Within HSE06 hybrid DFT, Y6In2GaP3 (space group C2/m, monoclinic) is found to have an energy of formation of -1.2 eV/atom.
Within r2SCAN meta-GGA, Li2AcInSe3S (space group Cm, monoclinic) is found to have a mean distance from the In site to its 4 nearest neighbours of 2.549 Å.
Within HSE06 hybrid DFT, V2SiO5 (space group I41/amd, tetragonal) (uniaxial strain ∥ [001]: -3%) is found to have a calculated band gap of 2.3 eV.
In4Al2As3P3 (space group P3m1, trigonal) was studied in DFT (PBEsol), where its mean electron mass equals 0.06 m_e.
Within PET-OMat-S (machine-learned potential), Ir2CdAl (space group P4/mmm, tetragonal) (same cell size and shape as Ir2ZnAl) is found to have a lowest optical phonon at the zone centre (negative if imaginary) of 127.2 cm⁻¹.
Within r2SCAN meta-GGA, AlGa3N3P (space group Cm, monoclinic) is found to have a volume of 13 Å³/atom.
InAl4N5 (space group Imm2, orthorhombic) was studied in r2SCAN meta-GGA, where its volume equals 11 Å³/atom.
Within r2SCAN meta-GGA, Pd2AuIn (space group P4/mmm, tetragonal) is found to have a phonon-limited resistivity at 300 K of 10 μΩ cm.
Within DFT (PBEsol), Ba3SrN4Cl2 (space group P1, triclinic) is found to have a bulk modulus of 44 GPa.
stannite-type Cu2CoSiS4 was studied in HISS (remark: not the ground state), where its calculated band gap equals 2.5 eV.
Within DFT (PBEsol), Ag2HgGeS2Se2 (space group Fmm2) (remark: without LO-TO splitting) is found to have a top optical phonon of 337 cm-1.
Within SevenNet-0 (machine-learned potential), YScGa2 (space group Amm2, orthorhombic) is found to have a volume of 22 Å³/atom.
Within DFT (PBEsol), Li3SbSeS3 (space group Cm, monoclinic) is found to have a mean electronic relative permittivity of 5.098 and a long-wavelength refractive index (mean over directions) of 2.258.
cubic CaGeO3 perovskite was studied in TM, where its volume equals 11 Å³/atom. Measurements on CaGeO3 (Pnma) find a volume of 10.32 Å³/atom (diffraction).
InGaB2As4 (space group Amm2, orthorhombic) was studied in r2SCAN meta-GGA, where its lowest optical phonon at the zone centre (negative if imaginary) equals 53.04 cm⁻¹.
FeMn4 (space group I4/m) was studied in DFT-LDA (remark: not the ground state; doubtful), where its volume equals 10 Å³/atom.